Simulation summary

| formula | space group | system | functional | volume [A^3/atom] | expt. |
|---|---|---|---|---|---|
| CoWGe | P-62m, No. 189 | ferromagnetic | DFT (PBE) | 13.6 | - |
| Sn4S3Se | R-3m, No. 166 | under 1.5 GPa | DFT (PBE) | 25.0 | - |
| KCsF2 | R-3m, No. 166 | under 2 GPa | PET-OMAD-S (machine-learned potential) | 20.9 | - |
| SrPtAs | P63/mmc | -3.6% uniaxial strain along [1-100] | WC | 23.2 | - |
| YInSc2N4 | P4/mmm, No. 123 | - | DFT (PBEsol) | 12.4 | - |
| SnCdO2 | P4mm | - | PBE+D3(BJ) | 17.0 | - |
| cochromite (cobalt(II) chromite) | - | - | DFT (r2SCAN) | 10.3 | volume = 10.34 Å³/atom (diffraction) |
| alpha-moly disilicide | - | under 8 GPa | PET-OMat-S (machine-learned potential) | 13.1 | MoSi2 (I4/mmm) at ambient pressure: volume = 13.42 Å³/atom (diffraction) |